Computed values

MS2 gives CdAlS2Cl in P2/m (remark: doubtful: it includes the strain energy of another functional's geometry) a ΔH_f of -0.85 eV per atom.
PBE gives Ge7Sn in P3m1 (+3% biaxial strain in the (0001) plane, other dimensions held) a wavenumber of the lowest-lying optical phonon at the Brillouin zone centre (negative if imaginary) of 40.44 cm^-1.
PBEsol gives Rb2WO4 in C2/m, monoclinic ((001)-plane biaxial strain: +2.25%) an a of 13.05 Å, a b-axis lattice constant of 6.390 Å, a unit-cell parameter c of 7.810 Å, a D_calc of 4.789 g/cc, a mean nearest-neighbor separation of 2.073 Å and a smallest first-neighbour distance of oxygen of 1.785 Å. In experiments on Rb2WO4 (C2/m), a = 12.834, b = 6.283, c = 7.851 Å (290 K, neutron powder diffraction, on the paper's own axes).
HSE06@PBE predicts that SnO2 in C2221 has a calculated min. direct gap of 3.931 eV. Measurements on SnO2 (P42/mnm) find a band gap of 3.6 eV (bulk).
rSCAN predicts that antifluorite Li2Te (uniaxial [001] strain of +2.25%, laterally clamped) has a strain energy of 1.624 meV atom⁻¹ and a σ_uniaxial (tensile > 0) of 1.049 GPa.
PBE+U predicts that Li2CrSiO5 in Pmn21 has an average volume per atom of 10.2 A^3/atom.
PBE predicts that GaAlAsSb in R3m, rhombohedral ((0001)-plane biaxial strain: -2%) (remark: without LO-TO splitting) has a highest phonon wavenumber at q = 0 (without LO–TO splitting) of 345 cm^-1.
r2SCAN predicts that TiNi4Al in F-43m, cubic (-2.4% equibiaxial strain in (001), other strain components zero) has a mean nearest-neighbor separation of 2.404 Å, a smallest first-neighbour distance of nickel of 2.269 Å and a maximum first-shell Ni–neighbour separation r_max of 2.306 Å.
LDA predicts that ordered Hf0.5Zr0.5N in P-6m2, hexagonal ((0001)-plane biaxial strain: -0.8%) (remark: doubtful) has an average v_F of 4.946 10⁵ m/s.
HSE06 predicts that columbite TiO2 (+1% axial strain in the [001] direction) has a calculated energy gap of 4.19 eV. In the lab, TiO2 (Pbcn) shows a band gap of 3.18 eV (powder, nanostructure, valence-loss EELS and UV-VIS diffuse reflectance).
GLLB-SC gives InGaN2 in P3m1 (+1% biaxial strain in the (10-10) plane) a calculated min. direct gap of 0.903 eV. In experiments on In0.5Ga0.5N (alloy, wurtzite, P63mc), the band gap is 1.75 eV (film, 295 K, optical absorption).
r2SCAN predicts that CsFeGe3O8 in C2, monoclinic has a net spin moment of 0.00 μ_B/atom.
PBEsol gives PaN in P6_3/mmc, hexagonal a density of states within about 0.2 eV of the Fermi energy of 1.046 states/eV per atom, a G_VRH of 63.67 GPa, a Young's modulus E in the Hill approximation of 173.1 GPa, a total energy with respect to the NaCl-type structure of 487.9 meV atom⁻¹, a Poisson's ratio (Voigt–Reuss–Hill average) of 0.359 and a longitudinal sound velocity v_l (polycrystalline) of 4.604 km s⁻¹.
SevenNet-0 (machine-learned potential) predicts that Ge3Si3N8 in R-3m has a wavenumber of the lowest-lying optical phonon at the Brillouin zone centre (negative if imaginary) of 140.2 cm^-1.
PET-MAD-S 1.6 (machine-learned potential) gives ordered Sn0.25Si0.75 in P3m1, trigonal (in the unit cell of GeSi3) a G_VRH of 37.89 GPa, a Young's modulus E in the Hill approximation of 102.8 GPa, a second-order elastic constant C11 of 172.4 GPa, a second-order elastic constant C12 of 97.73 GPa, a second-order elastic constant C13 of 78.23 GPa and a second-order elastic constant C33 of 231.4 GPa.
PBE predicts that ordered Ta0.25Nb0.75N in Pm, monoclinic (remark: doubtful: the cell may not be fully relaxed) has a smallest first-neighbour distance of tantalum of 2.096 Å and a maximum first-shell Ta–neighbour separation r_max of 2.127 Å.
PBE gives Co3Cu2Si in P4332 an a of 6.578 Å.
PBE predicts that HfZrSi2O8 in I-4 has a calculated energy gap of 4.38 eV.
PBE gives TlGaSeTe in Fmmm, orthorhombic (+1% axial strain in the [100] direction) a maximum first-shell Tl–neighbour separation r_max of 3.591 Å and a mean lateral strain ε_lat of -0.234 %.
PBE+D3(BJ) predicts that WMoS3Se in P3m1, trigonal ((0001)-plane biaxial strain: +2%) has a static ε_r of 13.1.
PBEsol predicts that FeCuMn4O8 in F-43m, cubic (remark: not the ground state) has a net spin moment of 0.93 μ_B/atom.
optB88-vdW predicts that TiMoSi2 in Pmm2, orthorhombic ((001)-plane biaxial strain: -0.75%) has a density of states within about 0.2 eV of the Fermi energy of 0.472 states/eV per atom and an average v_F of 5.040 10⁵ m/s.
SevenNet-0 (machine-learned potential) gives BaSrFeH6 in F-43m, cubic an average volume per atom of 13.0 A^3/atom.
rev-vdW-DF2 gives ZrOS in P3m1, trigonal a bulk modulus B_0 of 63 GPa.